Calculated properties

When Mg1 P2 Sn2 (Cmc21, #36) is calculated with MACE-MPA-0 (machine-learned potential), the bulk modulus is 31 GPa.
When scheelite-type zirconium germanate is calculated with PET-OMAD-S (machine-learned potential), the bulk modulus is 218 GPa. Experiment gives ZrGeO4 (I41/a) a bulk modulus of 238 GPa.
We ran HSE on C1 Hf2 O1 (P4/nmm, #129) and found that its bulk modulus is 231 GPa.
We ran PET-OMat-S (machine-learned potential) on Ba2 Cl2 Te1 (P-3m1, #164) and found that its bulk modulus is 28 GPa.
When Al1 Mo2 N4 Ti1 (P3m1, #156) is calculated with GGA-PBEsol, the bulk modulus is 239 GPa.
We ran GGA-PBEsol on As1 K1 Li6 O6 (R-3m, #166) and found that its bulk modulus is 99 GPa.
We ran MACE-MPA-0 (machine-learned potential) on Mg4 O5 Zn1 (I4/m, #87) and found that its bulk modulus is 154 GPa.
When titanium(IV) nitride (Ti3N4) (C2/m, #12) is calculated with GGA-PBEsol, the bulk modulus is 225 GPa. Experimentally, Ti3N4 (I-43d) has a bulk modulus of 290 GPa (X-ray P-V equation of state in a diamond anvil cell).
We ran GGA-PBEsol on Cs4 O1 Rb2 Te2 (C2/m, #12) and found that its bulk modulus is 15 GPa.
When O1 Sc2 Se1 (R-3m, #166) is calculated with GGA-PBEsol, the bulk modulus is 125 GPa.
We ran MACE-MPA-0 (machine-learned potential) on O1 Sc2 Zn1 (R3m, #160) and found that its bulk modulus is 113 GPa.
We ran HSE on As1 Br2 Ca1 Cl1 Pb2 (P4/mmm, #123) and found that its bulk modulus is 36 GPa.
We ran PET-MAD-S 1.6 (machine-learned potential) on As2 Ga1 In2 Sb1 (I-4m2, #119) and found that its bulk modulus is 53 GPa.
We ran PET-OMat-S (machine-learned potential) on Au2 Mg1 Mo1 (P4/mmm, #123) and found that its bulk modulus is 125 GPa.
We ran GGA-PBEsol on Ag1 Ga4 In1 S3 Se4 Te1 (Cm, #8) and found that its bulk modulus is 39 GPa.
We ran SevenNet-l3i5 (machine-learned potential) on Cr10MnCu (C2/m) and found that its bulk modulus is 207 GPa.
We ran GGA-PBEsol on Cs1 Lu1 S1 Se1 (R3m, #160) and found that its bulk modulus is 43 GPa.
We ran GGA-PBEsol on As3 Li4 P1 Zn4 (Cm, #8) and found that its bulk modulus is 65 GPa.
We ran GGA-PBEsol on I6 K2 Lu1 Tl1 (R3, #146) and found that its bulk modulus is 13 GPa.
When Ca1 Cu4 P2 (R-3m, #166) is calculated with GGA-PBEsol, the bulk modulus is 105 GPa.
We ran SevenNet-l3i5 (machine-learned potential) on C2 In1 Sc4 Si1 (P-6m2, #187) and found that its bulk modulus is 97 GPa.
We ran PET-OMat-S (machine-learned potential) on N10 Nb5 Ta1 (Cm, #8) and found that its bulk modulus is 210 GPa.
We ran GGA-PBEsol on Ir1 Mg6 Rh2 (P-3m1, #164) and found that its bulk modulus is 87 GPa.
We ran GGA-PBEsol on YAgO2 (C2/m) (remark: doubtful: it relaxed to a cell whose proportions differ from the given one's by over 8%) and found that its bulk modulus is 117 GPa.
When K3NbO4 (I4/mmm) is calculated with MACE-MPA-0 (machine-learned potential), the bulk modulus is 66 GPa.
We ran GGA-PBEsol on Ba1 O6 Pt3 (Cmmm, #65) and found that its bulk modulus is 187 GPa.
When Cd2 S1 Se3 Zn2 (P3m1, #156) is calculated with GGA-PBEsol, the bulk modulus is 59 GPa.
We ran GGA-PBEsol on Sc2TiSnO7 (Cm) and found that its bulk modulus is 128 GPa.
When Ag2InScSe3S (P1) is calculated with GGA-PBEsol, the bulk modulus is 54 GPa.
We ran PET-OMat-S (machine-learned potential) on Al5 As3 N1 P1 (Cm, #8) and found that its bulk modulus is 80 GPa.
When Cd2ZnS2Te (I-4m2) is calculated with Stillinger-Weber (force field), the bulk modulus is 63 GPa.
When SrAl2S2Se2 (Cccm) is calculated with PET-OMat-S+D3(BJ) (machine-learned potential), the bulk modulus is 37 GPa.